Simulation summary

- amorphous Si<sub>3</sub>N<sub>4</sub> with surface densities of 4.3 NH<sub>2</sub> and 4.3 NH per nm², reaction [C7H5O2]* + HfCl4 → Cl* + [C7H5O2]HfCl3 at a full inhibitor layer of benzoic acid (bound by PhCOOH + NH2* → C7H5O2* + NH3; 4.3 per nm²), less one molecule per cell,, 1.16 nm² cell, gas at 10 Pa: transition-state theory on ωB97M-V//r2SCAN+rVV10 (remark: not checked against measurements; its edge-sharing tetrahedra may be unusually reactive; one patch of a glass that a learned potential made; the slab has a lower form; with estimated vibrations) log10 of the rate constant of the reaction from the adsorbed state in s⁻¹ (250 °C) -5.3
- the reaction OH* → H* + O* on Al/Rh-terminated RhAl(110): harmonic transition-state theory on RPBE//rev-vdW-DF2 log10 of the forward rate constant in s⁻¹ (200 °C) 5.1, log10 of the forward rate constant in s⁻¹ (300 °C) 6.5, log10 of the forward rate constant in s⁻¹ (400 °C) 7.4, log10 of the backward rate constant in s⁻¹ (300 °C, per site at unit coverages) 3.0
- single molybdenum adatom on Cu(100) whose surface layer is a quarter Co: RPBE (remark: not checked against measurements; functionals disagree on its spin; the added element's arrangement is assumed) hopping diffusion barrier in the easiest direction 1.066 eV, barrier for exchange with a surface atom 0.446 eV
- one Pb atom on free-standing monolayer h-BN with a single B vacancy whose 3 rim atoms are replaced by O, at the transition state for passing through: r2SCAN+rVV10 distance from the sheet's mid-plane 0.19 Å, Bader charge of Pb 0.87 e, Hirshfeld moment of Pb 0.43 μB, net spin moment 0 μB, shortest Pb-N distance 2.26 Å, shortest Pb-O distance 2.41 Å
- boron–chlorine neutral-atom pair in isolation, lowest electronic state found, head-on collision, by centre-of-mass energy: scalar-relativistic PBE0 (remark: not checked against measurements) distance of closest approach (at 1000 eV) 0.2893 Å, distance of closest approach (at 3000 eV) 0.1617 Å
- elementary step AlH(CH<sub>3</sub>)* → Al(CH<sub>3</sub>)* + H* at the Al/Ni-terminated (110) surface of NiAl: harmonic transition-state theory on optB88-vdW//rev-vdW-DF2 (remark: the same calculation in rev-vdW-DF2 missed its lab check on barriers) log10 of the forward rate constant in s⁻¹ (200 °C) 12.4, log10 of the forward rate constant in s⁻¹ (300 °C) 12.5, log10 of the forward rate constant in s⁻¹ (400 °C) 12.7, log10 of the backward rate constant in s⁻¹ (300 °C, per site at unit coverages) 11.6
- interstitial F in amorphous In-Ga-Zn oxide (In:Ga:Zn = 3:1:1), at a site where it rests at charge -1 as a fluoride ion, with F bonded to In at 2.20 Å, In at 2.32 Å, In at 2.52 Å, Fermi level at the conduction band minimum, against ½F2: DD-PBE0 (remark: a learned potential made the glass; not checked against measurements; one site in one model) formation energy (charge -1) -3.09 eV
- Heusler AgAuZn<sub>2</sub>: RPBE lattice constant a 6.441 Å [observed: a = 6.294 Å (L2_1 Cu2MnAl type, slow cooled to room temperature)]
- tetragonal lead titanium oxide, Ru in an interstitial position (Ru<sub>i</sub>), with the pure elements as reservoirs: r2SCAN with HSE06 band edges (remark: a lower state may be missing; not checked against measurements) formation energy with Fermi level in mid gap 2.94 eV, most stable charge with Fermi level in mid gap 1 e
- aqueous half-reaction [MoO3F2(H2O)]²⁻ + e⁻ ⇌ [MoO2F2(OH)2]³⁻: ωB97M-V/C-PCM//B3LYP-D4 with no outer waters and a literature proton hydration energy (remark: the same calculation in ωB97M-V/SMD missed its lab check) standard reduction potential vs SHE -1.61 V
- chlorine–thallium neutral-atom pair in isolation, lowest electronic state found, the interaction energy over the bare nuclei's repulsion: scalar-relativistic r2SCAN (remark: not checked against measurements) screening function (0.7 Å apart) 0.0233, screening function (0.8 Å apart) 0.0161, screening function (0.9 Å apart) 0.0112
- the reaction Ir(PF3)2* → Ir(PF3)* + PF3* on Ir(111): rev-vdW-DF2 (remark: this method missed its lab check; the saddle has no imaginary mode on a rigid slab) activation barrier from the adsorbed reactant 0.47 eV
- manganese–zirconium neutral-atom pair in isolation, lowest electronic state found, relative to the separate atoms: scalar-relativistic ωB97M-V (remark: not checked against measurements) interaction energy (2 Å apart) 0.107 eV
- a-SiO<sub>2</sub> (4.1 OH/nm²), reaction O-[C2H6ClSi]* + Ru(EtCp)2 → O-Ru(EtCp)* + [C2H6ClSi]EtCp (Ru(EtCp)2 = bis(ethylcyclopentadienyl)ruthenium) at a full inhibitor layer of dichlorodimethylsilane (bound by SiMe2Cl2 + H* → SiC2H6Cl* + HCl; 2.8 per nm²), 1.45 nm² cell, gas at 10 Pa: transition-state theory on r2SCAN+rVV10 (remark: not checked against measurements; from a constrained structure, not a true saddle; one patch of a glass that a learned potential made; the slab has a lower form; with estimated vibrations) log10 of the prefactor of the reaction from the adsorbed state in s⁻¹ (250 °C) 11.1, log10 of the rate constant of the reaction from the adsorbed state in s⁻¹ (250 °C) -37.4
- m-hafnium dioxide, O-site vacancy (VO), on the O site with 3 Hf neighbours at a mean 2.08 Å, net spin 0 μB at charge +2 and 1 μB at charge +1: HISS (remark: such values missed their lab check) emission width at 0 K (electron capture at charge +2) 0.52 eV
- Ta (space group Im-3m), Ru on Ta's site at the 1/2⟨111⟩ screw dislocation, Burgers vector 1/2⟨111⟩, line along ⟨111⟩, one defect per 8.5 Å of line: DFT (PBEsol) distance from Ru to its nearest atom (in the bulk) 2.78 Å, Löwdin charge of Ru (in the bulk) 0.18 e
- amorphous-phase InGaZnO<sub>4</sub>, O atom (of a hydroxyl; neighbours Ga at 1.90 Å (which has 4 O), In at 2.29 Å (5 O); H at 0.985 Å; 0.98 Å from the defect) at interstitial H (charge +1; as a hydroxyl; nearest metals Ga at 2.4 Å, Zn at 2.5 Å, In at 2.7 Å, Ga at 2.8 Å and In at 3.1 Å), 1 eV broadening, energy scale calibrated to ZnO's measured peak: r2SCAN with a full core hole (remark: not checked against measurements; a learned potential made the glass) peak cross-section of the O K-edge absorption (1st of 2 peaks) 0.73 Mb, peak cross-section of the O K-edge absorption (2nd of 2 peaks) 1.49 Mb
- clean RuAl(110), surface Ru atom (bonded to H, 6 Al and 4 Ru, and to C of the adsorbate; 0.1 Å above the adsorbate-free surface's top heavy atom) beside reacted SiHMe3 (split into C2H6Si (on Ru), H (on Ru) and CH3 (on Ru)), coverage 1.00 per nm²: RPBE ΔSCF on r2SCAN+rVV10 geometries (remark: its lab check passed, but had no case like this; its calibration, in a metal, may not carry over; other products may be lower) core-level Ru 3d5/2 binding energy (from the Fermi level, calibrated to one measured line) 278.83 eV
- ordered Hf<sub>0.5</sub>Zr<sub>0.5</sub>O<sub>2</sub> (space group Pc), Al–vacancy defect pair (AlZr–VO), polar orthorhombic phase, Hf and Zr in alternate (001) planes, charge +2, spin 1/2, on the O site with 2 Hf and 2 Zr at a mean 2.19 Å, about C1 symmetry, nucleus: O with 1 Al at 1.98 Å, 1 Zr at 2.04 Å and 1 Hf at 2.14 Å, 2.41 Å from the atom with the most spin: DD-PBE0 on HSE06 geometries isotropic ¹⁷O hyperfine coupling a -30.8 MHz, axial ¹⁷O hyperfine coupling b (A∥ = a + 2b) -26.3 MHz, quadrupole coupling eQVzz/h of ¹⁷O -1.90 MHz, net spin on the atom (in its Voronoi cell) 0.157 electrons
- Au3 Rb2 (space group Immm), axes a < b < c: r2SCAN meta-GGA lattice constant a 4.995 Å, lattice constant b 5.510 Å, lattice constant c 10.589 Å [observed: a = 4.942, b = 5.442, c = 10.601 Å (diffraction, on the paper's own axes)]
- SiMe3(OMe) adsorbed on TiN(111), with a full layer of NH in the places of the next N, coverage 1.08 per nm², intact: r2SCAN+rVV10 (remark: an idealized termination) deformation energy of the surface 0.03 eV, deformation energy of the adsorbate 0.00 eV, interaction energy of the deformed adsorbate and surface -0.56 eV, nonlocal dispersion term of the adsorption energy -0.39 eV
- Cl-passivated Si(001)-(2×1), reaction Ge2H6(g) + Cl* → GeH3* + GeH3Cl(g) (exchange with a surface group; the two bonds swap partners) at a surface Si atom, 2.36 nm² cell: transition-state theory on HSE06-D3(BJ)//r2SCAN+rVV10 (remark: not checked against measurements) log10 of the rate constant of crossing the barrier in s⁻¹ (from the adsorbed state, 800 °C) 0.3
- the gas-phase dissociative electron attachment e⁻ + SnCl2(NMe3) → SnCl(NMe3) + Cl⁻: ωB97M-V//ωB97X-D3(BJ) (remark: not checked against measurements) thermochemical threshold energy at 0 K 0.60 eV
- F_N defect in an MIM stack of orthorhombic Hf<sub>0.5</sub>Zr<sub>0.5</sub>O<sub>2</sub> between TiN(111) electrodes with an excess of 5.6 O/nm², 1.0 Å inside the electrode from interface 1, at a site bonded to 6 Ti, 6.3×10¹³ per cm²: LAK (remark: one site in one model; the oxide holds a little charge at the Fermi level; only its sign was checked against measurements) shift of the electron barrier (positive if the effective work function rises) 0.03 eV